First-principles data

With PET-OMAD-S (machine-learned potential), we obtain for AlBNAs (space group R3m) a G_H of 87.79 GPa, a Hill-averaged Young's modulus of 219.6 GPa, a stiffness matrix element C11 of 295.3 GPa, a stiffness matrix element C12 of 80.60 GPa, a stiffness matrix element C13 of 67.01 GPa and a stiffness matrix element C33 of 301.8 GPa.

With MACE-MPA-0 (machine-learned potential), we obtain for TaRuSe4 (space group P21/c) a G_H of 50.13 GPa, a Hill-averaged Young's modulus of 133.8 GPa, a ν_H of 0.335, a longitudinal wave speed c_L in a polycrystal of 4.910 km s⁻¹, a v_t (polycrystal) of 2.447 km s⁻¹ and a Debye temperature Θ_D from the average sound velocity of 302.3 K.

Calculations on Hg6S5Se (space group P-4m2) with PBEsol (remark: doubtful) yield a G_H of 14.38 GPa, a Hill-averaged Young's modulus of 39.89 GPa, a stiffness matrix element C11 of 84.70 GPa, a stiffness matrix element C12 of 38.30 GPa, a stiffness matrix element C13 of 53.43 GPa and a stiffness matrix element C33 of 68.61 GPa.

In experiments on Cr (Im-3m), the shear modulus is 115 GPa (293 K, isotropic aggregate), the Young's modulus is 279 GPa (300 K, bulk), the C11 is 348 GPa (bcc), the C12 is 67 GPa (bcc), the C44 is 101 GPa (bcc, single crystal, 298 K) and the Poisson's ratio is 0.21 (293 K). With SevenNet-l3i5 (machine-learned potential), we obtain for Cr (chromium metal) (space group Im-3m) a G_H of 87.68 GPa, a Hill-averaged Young's modulus of 236.1 GPa, a stiffness matrix element C11 of 342.6 GPa, a stiffness matrix element C12 of 213.1 GPa, a stiffness matrix element C44 of 107.4 GPa and a ν_H of 0.346.

With PET-MAD-S 1.6 (machine-learned potential), we obtain for Y3AlP4 (space group Pm-3m) a G_H of 49.81 GPa, a Hill-averaged Young's modulus of 123.9 GPa, a stiffness matrix element C11 of 191.9 GPa, a stiffness matrix element C12 of 24.78 GPa, a stiffness matrix element C44 of 34.75 GPa and a ν_H of 0.243.

With PET-OMAD-S (machine-learned potential), we obtain for InSc3Al2N6 (space group P3m1) a G_H of 55.96 GPa, a Hill-averaged Young's modulus of 149.8 GPa, a stiffness matrix element C11 of 247.4 GPa, a stiffness matrix element C12 of 110.7 GPa, a stiffness matrix element C13 of 94.24 GPa and a stiffness matrix element C33 of 298.0 GPa.

Calculations on MoNi2Cu (space group P-6m2) with PET-OMat-S (machine-learned potential) yield a G_H of 46.25 GPa, a Hill-averaged Young's modulus of 127.8 GPa, a stiffness matrix element C11 of 228.7 GPa, a stiffness matrix element C12 of 185.4 GPa, a stiffness matrix element C13 of 122.9 GPa and a stiffness matrix element C33 of 310.0 GPa.

Calculations on Fe2GaSi (space group P-6m2) with MACE-MPA-0 (machine-learned potential) yield a G_H of 75.42 GPa, a Hill-averaged Young's modulus of 191.3 GPa, a stiffness matrix element C11 of 260.6 GPa, a stiffness matrix element C12 of 117.1 GPa, a stiffness matrix element C13 of 64.19 GPa and a stiffness matrix element C33 of 234.8 GPa.

In the lab, SrTiO3 (Pm-3m) shows a shear modulus of 116.78 GPa (perovskite, 298 K, Hill average of single-crystal elastic constants, ultrasonic pulse), a Young's modulus of 285 GPa, a C11 of 318.1 GPa (cubic, single crystal), a C12 of 100.64 GPa (cubic, single crystal, 298 K) and a C44 of 127 GPa (cubic). Calculations on cubic STO with MACE-MPA-0 (machine-learned potential) yield a G_H of 108.2 GPa, a Hill-averaged Young's modulus of 268.9 GPa, a stiffness matrix element C11 of 313.9 GPa, a stiffness matrix element C12 of 103.9 GPa and a stiffness matrix element C44 of 110.5 GPa.

Calculations on Fe4Ni (space group R-3m) with EAM (force field) yield a G_H of 67.87 GPa, a Hill-averaged Young's modulus of 178.7 GPa, a stiffness matrix element C11 of 285.5 GPa, a stiffness matrix element C12 of 114.9 GPa, a stiffness matrix element C13 of 87.26 GPa and a stiffness matrix element C33 of 312.6 GPa.

Calculations on B1 yttrium bismuthide with PET-OMat-S (machine-learned potential) yield a G_H of 26.23 GPa, a Hill-averaged Young's modulus of 67.19 GPa, a stiffness matrix element C11 of 119.5 GPa, a stiffness matrix element C12 of 16.89 GPa and a stiffness matrix element C44 of 16.15 GPa.

With CHGNet 0.3.0 (machine-learned potential), we obtain for BaMnO2S (space group P4/mmm) a G_H of 38.56 GPa, a Hill-averaged Young's modulus of 101.1 GPa, a stiffness matrix element C11 of 176.1 GPa, a stiffness matrix element C12 of 114.3 GPa, a stiffness matrix element C13 of 36.72 GPa and a stiffness matrix element C33 of 121.4 GPa.

With PET-MAD-S 1.6 (machine-learned potential), we obtain for Mg4As2O9 (space group P-3c1) a G_H of 97.06 GPa, a Hill-averaged Young's modulus of 242.7 GPa, a stiffness matrix element C11 of 322.9 GPa, a stiffness matrix element C12 of 113.0 GPa, a stiffness matrix element C13 of 67.00 GPa and a stiffness matrix element C33 of 320.5 GPa.

When ZnO (P63mc) is measured, the Young's modulus is 124 GPa (298 K). When ZnO (hexagonal, P63mc) is measured, the shear modulus is 45 GPa (polycrystal, 293 K). With PBEsol, we obtain for ZnO (zinc(II) oxide) (space group P42/mnm) a G_H of 32.40 GPa, a Hill-averaged Young's modulus of 89.87 GPa, a stiffness matrix element C11 of 150.9 GPa, a stiffness matrix element C12 of 105.7 GPa and a stiffness matrix element C13 of 122.3 GPa.

With SevenNet-l3i5+D3(BJ) (machine-learned potential), we obtain for Hf2SnGeO8 (space group Immm) a G_H of 95.53 GPa, a Hill-averaged Young's modulus of 248.2 GPa, a ν_H of 0.299, a longitudinal wave speed c_L in a polycrystal of 6.479 km s⁻¹, a v_t (polycrystal) of 3.467 km s⁻¹ and a Debye temperature Θ_D from the average sound velocity of 506.7 K.

Calculations on La2CdPb (space group Amm2) with PET-OMAD-S (machine-learned potential) yield a G_H of 18.43 GPa, a Hill-averaged Young's modulus of 48.69 GPa, a ν_H of 0.321, a longitudinal wave speed c_L in a polycrystal of 2.990 km s⁻¹, a v_t (polycrystal) of 1.535 km s⁻¹ and a Debye temperature Θ_D from the average sound velocity of 161.7 K.

With SevenNet-0 (machine-learned potential), we obtain for FeBiCl (space group Pmn21) (remark: doubtful: it relaxed to a cell whose proportions differ from the given one's by over 8%) a G_H of 10.80 GPa, a Hill-averaged Young's modulus of 28.15 GPa, a ν_H of 0.303, a longitudinal wave speed c_L in a polycrystal of 2.350 km s⁻¹, a v_t (polycrystal) of 1.249 km s⁻¹ and a Debye temperature Θ_D from the average sound velocity of 144.0 K.

With SevenNet-0 (machine-learned potential), we obtain for In3Na5O4 (space group C2/m) a G_H of 19.23 GPa, a Hill-averaged Young's modulus of 49.65 GPa, a ν_H of 0.291, a longitudinal wave speed c_L in a polycrystal of 4.011 km s⁻¹, a v_t (polycrystal) of 2.178 km s⁻¹ and a Debye temperature Θ_D from the average sound velocity of 276.7 K.

With MACE-MPA-0 (machine-learned potential), we obtain for HfZrVN3 (space group Imm2) a G_H of 124.1 GPa, a Hill-averaged Young's modulus of 318.0 GPa, a ν_H of 0.281, a longitudinal wave speed c_L in a polycrystal of 6.744 km s⁻¹, a v_t (polycrystal) of 3.722 km s⁻¹ and a Debye temperature Θ_D from the average sound velocity of 551.9 K.

Calculations on CuNi2O3 (space group Cmcm) with MACE-MPA-0 (machine-learned potential) (remark: doubtful: it relaxed to a cell whose proportions differ from the given one's by over 8%) yield a G_H of 82.47 GPa, a Hill-averaged Young's modulus of 217.1 GPa, a largest normal-mode wavenumber at the simulation cell's Brillouin-zone center of 414.2 1/cm, an energy relative to the Cmmm ordering of 2.884 meV per atom, a ν_H of 0.317 and a longitudinal wave speed c_L in a polycrystal of 6.794 km s⁻¹.

When GeTe (R3m) is measured, the shear modulus is 23.4 GPa (ultrasonic pulse-echo time of flight) and the Young's modulus is 50.9 GPa (resonant ultrasound spectroscopy at room temperature). Calculations on cubic GeTe (space group Fm-3m) with PBEsol yield a G_H of 46.40 GPa, a Hill-averaged Young's modulus of 109.4 GPa, a stiffness matrix element C11 of 174.6 GPa, a stiffness matrix element C12 of -1.98 GPa and a stiffness matrix element C44 of 29.25 GPa.

With rigid-ion Morse (force field), we obtain for MgZn6O7 (space group Imm2) a G_H of 36.78 GPa, a Hill-averaged Young's modulus of 101.8 GPa, a ν_H of 0.384, a longitudinal wave speed c_L in a polycrystal of 6.051 km s⁻¹, a v_t (polycrystal) of 2.622 km s⁻¹ and a Debye temperature Θ_D from the average sound velocity of 388.2 K.

Calculations on Sc5GaN6 (space group C2/m) with MACE-MPA-0 (machine-learned potential) yield a G_H of 135.1 GPa and a Hill-averaged Young's modulus of 329.9 GPa.

With SevenNet-0 (machine-learned potential), we obtain for SiCO4 (space group P21) a G_H of 42.84 GPa, a Hill-averaged Young's modulus of 101.6 GPa, a ν_H of 0.185, a longitudinal wave speed c_L in a polycrystal of 6.535 km s⁻¹, a v_t (polycrystal) of 4.061 km s⁻¹ and a Debye temperature Θ_D from the average sound velocity of 597.6 K.